Simulation summary

Crystal & Space group & System & expt. & Functional & Remark & Result \\
\hline
ScZn3 & Pm-3m, #221 & - & - & HSE06 hybrid DFT & - & electronic DOS in a window of about ±0.2 eV centered on the Fermi energy 0.669 states/eV per atom; mean magnitude of the group velocity on the Fermi surface 5.742 10⁵ m/s \\
Ba3O2Se & P-3m1, #164 & - & - & B1WC & - & calculated direct band gap 2.753 eV \\
gamma-titanium aluminide & - & - & - & WC & without LO-TO splitting & maximum zone-center phonon frequency (no LO-TO splitting) 311 cm⁻¹ \\
PNO & I2_12_12_1, #24 & - & - & PET-MAD-S 1.6 (machine-learned potential) & without LO-TO splitting & maximum zone-center phonon frequency (no LO-TO splitting) 1249 cm⁻¹ \\
SrRuO3 & I4/mcm & +1% uniaxial strain along [001] & unstrained SrRuO3 (Pnma): ordered moment 1.4 μB (for Ru, neutron powder diffraction) & r2SCAN meta-GGA & - & electronic DOS in a window of about ±0.2 eV centered on the Fermi energy 0.256 states/eV per atom; spin polarisation near the Fermi level -87.95 %; maximum site-projected spin moment 1.249 μB; total energy per atom referenced to zero strain 0.936 meV/atom; σ (uniaxial, tension positive) 2.518 GPa \\
AgSc2In & Pmmm, #47 & - & - & HSE12s & - & volume per atom 21.5 A^3/atom \\
Sr2Fe3O5 & Cmmm & on the lattice of Sr2Cu3O5 & - & PET-OMat-S (machine-learned potential) & without LO-TO splitting & maximum zone-center phonon frequency (no LO-TO splitting) 641 cm⁻¹ \\
Ba3P2 (barium phosphide) & P-3m1, #164 & - & - & BEEF-vdW & - & volume per atom 36.4 A^3/atom \\
SrAgAs & P6_3/mmc, #194 & - & volume 24.55 Å³/atom (diffraction) & PBE0 & - & volume per atom 25.0 A^3/atom \\
chalcopyrite beryllium silicon nitride & - & -0.75% (100) biaxial strain & - & PBEsol on HSE06 bands + SOC & doubtful & orientation-averaged electron mobility at 300 K 1439 cm2/V·s; mean electron mobility in the plane of strain at 300 K 1294 cm2/V·s \\
Ge4SeTe3 & Cmmm, #65 & - & - & DFT (PBEsol) & - & bulk elastic modulus 58 GPa \\
NbCo2Sn & Fm-3m & - & - & HISS & without LO-TO splitting & maximum zone-center phonon frequency (no LO-TO splitting) 222 cm⁻¹ \\
Ti4NbCo5 & P4/mmm, #123 & pressurized to 1.5 GPa & - & DFT (PBEsol) & - & calculated electronic band gap 0.00 eV \\
Ga2SSe2 & Cm, #8 & - & - & r2SCAN meta-GGA & - & lattice parameter along the a axis 12.72 angstrom; b-axis lattice constant 3.780 angstrom; unit-cell parameter c 5.533 angstrom; ρ_calc 4.537 g/cm³; ⟨dNN⟩ 2.348 angstrom; lattice angle β of the conventional cell 115.0 ° \\
SrCO3 (strontium carbonate) & R3m, #160 & +1% uniaxial deformation along [1-100] & unstrained SrCO3 (Pnma): volume 12.76 Å³/atom (diffraction) & HSE12s & - & volume per atom 12.9 A^3/atom \\
CdHg2In3Sb3S3 & Cm, #8 & - & - & MACE-MPA-0 (machine-learned potential) & - & formation energy from the elements -0.21 eV atom⁻¹ \\